Simulation summary

crystal; space group; theory; ΔE_f [eV atom⁻¹]; measured
Ni3Sb; I4/mmm; r²SCAN; -0.10; Ni3Sb (δ, Pmmn): formation enthalpy = -75.3 kJ/mol
Ba2HgF6; P-3m1; r²SCAN0; -3.36; -
Li2SiP2; Fdd2; r²SCAN; -0.61; -
YInO2F2; P21; r²SCAN; -3.22; -
K8Ba4Y4Se11SI3Br; P21/m; r²SCAN; -2.02; -
HgZn4Te5; P21; r²SCAN+rVV10; -0.45; -
Ag2Sc3AsTe4; R-3m; r²SCAN; -1.04; -
CaSc2O4 (calcium scandium oxide); Fd-3m; r²SCAN; -3.67; -
TmBO3; R-3c; HSE; -3.27; -
TbNiC2; Amm2; r²SCAN; -0.45; -
FeCoB2; Pmn21; r²SCAN; -0.24; -
NiSiP; P213; r²SCAN; -0.13; -
Tb4HfAl15; R-3m; r²SCAN; -0.44; -
Cs2K2Se; R-3m; r²SCAN; -0.72; -
Li3MgS8; R-3; r²SCAN; -0.68; -
Ag3Sn; Fm-3m; r²SCAN; 0.06; Ag3Sn (Pmmn): formation enthalpy = -18.76 kJ/mol (298.15 K, solid-state EMF at 327-427 K)